DFT results

Formula, Symmetry, System, Functional, Remark, Result, experiment
ZrCoP, F-43m, -, WC, -, calculated direct band gap 2.027 eV, -
TiO2 (titanium(IV) oxide), "P6_422, No. 181", -, r²SCAN, -, density 2.245 g/cc; mean distance to the closest neighbouring atom 1.808 Å; cell parameter a 5.710 Å; lattice constant c 6.274 Å; ⟨d⟩ from the Ti site to its 4 NNs 1.808 Å, "TiO2 (rutile, P42/mnm): density = 4.3 g/cm³ (298 K)"
HgZnS2, "P3m1, No. 156", -, PBE, -, bulk elastic modulus 57 GPa, -
delta-gallium monoselenide, -, -2.4% equibiaxial strain in (0001), PBE+D3(BJ), -, strain along the (0001) plane normal 1.312 %, -
RuSi (ruthenium monosilicide), "F-43m, No. 216", -, LDA, -, energy difference ΔE with respect to the P213 phase 1062 meV atom⁻¹, -
Mo4SSe7, "P3m1, No. 156", +1% equibiaxial strain in (0001), HSE06@PBE, -, calculated bandgap 0.91 eV, -
Ga3V3N8, "P-6, No. 174", +0.8% strain applied along the [11-20] axis, MACE-MPA-0 (machine-learned potential), -, strain energy 0.148 meV atom⁻¹; stress along the uniaxial loading direction (positive for tension) 0.408 GPa, -
hcp Zn, P63/mmc, -, PBEsol, -, in-plane ρλ product 10.58 10⁻¹⁶ Ω m²; c-axis resistivity–mean free path product 7.274 10⁻¹⁶ Ω m², -
Mo, Im-3m, -, SevenNet-0 (machine-learned potential), -, G_VRH 15.97 GPa; Young's modulus (Voigt–Reuss–Hill average) 46.93 GPa; elastic stiffness coefficient c11 321.0 GPa; elastic stiffness coefficient c12 217.3 GPa; elastic stiffness coefficient c44 5.19 GPa; Poisson's ratio from the Hill-averaged bulk and shear moduli 0.469, "shear modulus = 126 GPa (bcc), Young's modulus = 317 GPa (bcc, 293 K), C11 = 463.7 GPa (bcc, 298 K), C12 = 176 GPa (single crystal, 293 K, ultrasonic), C44 = 110 GPa (bcc, single crystal, 298 K), Poisson's ratio = 0.307"
Mg10AlAs, Amm2, -1.2% uniaxial strain along [010], PBEsol, -, cell parameter a 10.20 Å; lattice constant b 3.147 Å; lattice constant c 15.74 Å; density 2.267 g/cc; mean distance to the closest neighbouring atom 2.991 Å; minimum first-shell coordination distance d_min of Mg 2.899 Å, -
NaAgNiO2, "Cmc2_1, No. 36", -, PBE+U, -, volume per atom 12.4 A^3/atom, -
4H-copper, -, -, SevenNet-l3i5 (machine-learned potential), -, volume per atom 11.8 A^3/atom, Cu (Fm-3m): volume = 11.81 Å³/atom (diffraction)
TiSi (titanium monosilicide), "Fm-3m, No. 225", -, PBEsol, -, bulk elastic modulus 124 GPa, -
Hf2SSe3, -, 2D slab, HSE06, -, calculated direct band gap 1.531 eV, -
rock-salt strontium monoxide, -, -, PBEsol, without LO-TO splitting, highest Γ-point phonon frequency 206 cm^-1, highest zone-centre phonon = 227 cm⁻¹ (infrared dielectric response)
cubic vanadium(II) oxide, -, -, LDA, -, N(EF) 1.089 states/eV per atom; avg. Fermi velocity vF 4.725 10⁵ m/s, -